Calculated properties

Within DFT-PBE, monoclinic Na4B2O5 (C2/c) ((100) biaxial strain, ε = +2%) is found to have a distance from oxygen to the furthest atom in its first coordination sphere of 1.448 Å and a strain along the (100) plane normal of -1.530 %.
anatase (titanium(IV) oxide) was studied in DFT (LDA) (remark: doubtful: it includes the strain energy of another functional's geometry), where its ΔEf equals -3.44 eV atom⁻¹. As measured, it has a formation enthalpy of -939.7 kJ/mol (anatase, 298 K).
Within DFT (LDA), trigonal Cd2STe (P3m1) ((0001) biaxial strain, ε = +2%) is found to have a volume of 29.4 A^3/atom.
A two-dimensional crystal of SnPtHf2S8 was studied in DFT-HSE06, where its calculated band gap Eg equals 1.78 eV.
Within DFT-PBEsol, orthorhombic NbGaPb2O6 (Amm2) is found to have a ρ_calc of 8.797 g/cm3, an avg. NN distance rNN of 2.036 Å, a cell parameter a of 7.919 Å, a length of lattice vector b of 5.645 Å, a length of lattice vector c of 5.684 Å and an average of the 6 shortest interatomic distances from the Ga site of 2.009 Å.
Within DFT-PBE, theta-aluminum(III) oxide (C2/m) (+1.12% [001]/[010] shear strain) (remark: without LO-TO splitting) is found to have a highest optical phonon frequency at Γ of 803 1/cm. As measured, unstrained Al2O3 (corundum, R-3c) has a highest zone-centre phonon of 751 cm⁻¹ (ceramic, Raman backscattering).
A two-dimensional crystal of WTe2 (tungsten(IV) telluride) (under an in-plane biaxial strain of +3%) was studied in revPBE, where its EA equals 3.95 eV.
Within DFT (LDA), CsSrBr3 (P1) is found to have a volume of 38.6 A^3/atom.